{"compound": "Cd3SSe2", "space_group": "Cc", "system": "(010) surface plane, 12.7-Å-thick slab", "method": "HISS", "theoretical lowest direct band-gap energy E_dir [eV]": 2.477}
{"compound": "CdO", "system": "(101) film, about 10 Å thick, with Mg for the outermost Cd", "method": "HISS", "theoretical lowest direct band-gap energy E_dir [eV]": 2.974}
{"compound": "HfBa2OS3", "space_group": "Immm", "method": "r2SCAN+D3(BJ)", "theoretical lowest direct band-gap energy E_dir [eV]": 2.016}
{"compound": "Sn4GeS4Se6", "space_group": "Cm", "system": "sheet, 1 layer", "method": "r2SCAN+D3(BJ)-ATM", "theoretical lowest direct band-gap energy E_dir [eV]": 0.945}
{"compound": "CaSb2F12", "space_group": "P-1", "method": "HISS+SOC", "theoretical lowest direct band-gap energy E_dir [eV]": 8.723}
{"compound": "PbS2", "space_group": "Pnnm", "method": "HSE06", "theoretical lowest direct band-gap energy E_dir [eV]": 1.612}
{"compound": "Sr2TeBr2", "space_group": "P-3m1", "system": "(11-20) surface plane, 9.5-Å-thick slab", "method": "HSE06", "theoretical lowest direct band-gap energy E_dir [eV]": 3.610}
{"compound": "Ag2GeS3", "space_group": "Imm2", "method": "HSE06", "theoretical lowest direct band-gap energy E_dir [eV]": 1.016, "experimental value": "Ag2GeS3 (Cmc21): smallest direct gap = 2.13 eV (powder, UV-vis diffuse reflectance)"}
{"compound": "CaCsSbCl6", "space_group": "P312", "system": "(11-20) surface plane, 14.0-Å-thick slab", "method": "HSE06", "theoretical lowest direct band-gap energy E_dir [eV]": 4.246}
{"compound": "SrH2S2", "space_group": "P-3m1", "method": "HSE06+D3", "theoretical lowest direct band-gap energy E_dir [eV]": 4.830, "mh* (harmonic average over directions) [m_0]": 0.878}
{"compound": "Ag2AsSe3", "space_group": "Imm2", "system": "(100) surface plane, 9.1-Å-thick slab", "method": "r2SCAN+SOC", "theoretical lowest direct band-gap energy E_dir [eV]": 0.785}
{"compound": "MgBa2F6", "space_group": "I4/mmm", "system": "(100) surface plane, 8.0-Å-thick slab", "method": "r2SCAN", "theoretical lowest direct band-gap energy E_dir [eV]": 6.741}
{"compound": "cotunnite (PbCl2)", "space_group": "Pnma", "method": "HSEsol", "theoretical lowest direct band-gap energy E_dir [eV]": 3.936, "experimental value": "band gap = 4.86 eV (probably a direct gap, at an unstated temperature, from optical spectra, on microcrystals embedded in NaCl)"}
{"compound": "InNa5O4", "space_group": "Pmmn", "system": "(001) surface plane, 10.9-Å-thick slab", "method": "PBEsol+D3(BJ)", "theoretical lowest direct band-gap energy E_dir [eV]": 1.443}
{"compound": "SnSe", "space_group": "P2_1/m", "method": "HSE06", "theoretical lowest direct band-gap energy E_dir [eV]": 1.085, "mh* (harmonic average over directions) [m_0]": 0.133, "experimental value": "SnSe (orthorhombic (GeS-type, Pnma)): smallest direct gap = 1.07 eV (single crystal, 20 K, photoreflectance); SnSe (orthorhombic Pnma (layered, black-phosphorus-like)): hole mass = 0.2 m_e (Shubnikov-de Haas oscillations)"}
{"compound": "CdMg2Se2Te", "space_group": "Cmc2_1", "system": "(100) surface plane, 13.0-Å-thick slab", "method": "PBEsol+D3", "theoretical lowest direct band-gap energy E_dir [eV]": 2.291}
{"compound": "UCaBa2O6", "space_group": "P2_1/c", "system": "(010) surface plane, 12.2-Å-thick slab", "method": "LDA", "theoretical lowest direct band-gap energy E_dir [eV]": 1.409}
{"compound": "Al2In3N4As", "space_group": "R3m", "system": "(11-20) surface plane, 7.0-Å-thick slab", "method": "HSEsol", "theoretical lowest direct band-gap energy E_dir [eV]": 0.875}
{"compound": "La2CrO6", "space_group": "C2/c", "system": "(001) surface, 4.0 Å film", "method": "HSE06", "theoretical lowest direct band-gap energy E_dir [eV]": 4.120, "experimental value": "bulk La2CrO6 (C2/c): band gap = 2.39 eV (powder, diffuse reflectance absorption edge)"}
{"compound": "BiGaPd2Ti2", "space_group": "I-42d", "method": "HSE03", "theoretical lowest direct band-gap energy E_dir [eV]": 0.562}
{"compound": "Al2Ge2O7", "space_group": "C2/c", "system": "(001) surface plane, 4.6-Å-thick slab", "method": "LDA", "theoretical lowest direct band-gap energy E_dir [eV]": 3.297}
{"compound": "BaBF5", "space_group": "Pmn2_1", "system": "(100) surface plane, 5.0-Å-thick slab", "method": "HSE06", "theoretical lowest direct band-gap energy E_dir [eV]": 9.005}
{"compound": "LiO2Cl", "space_group": "P4_2/ncm", "system": "two-dimensional (2D) nanosheet, 2 layers thick", "method": "HSE06+D3", "theoretical lowest direct band-gap energy E_dir [eV]": 4.624}
{"compound": "CdZnO2", "space_group": "Cmc21", "system": "(110) surface, 9.1 Å film", "method": "HSE06", "remark": "doubtful: the cells may differ in a second way, such as a distortion that only some of them made, so their differences needn't come from the stated change", "theoretical lowest direct band-gap energy E_dir [eV]": 1.813}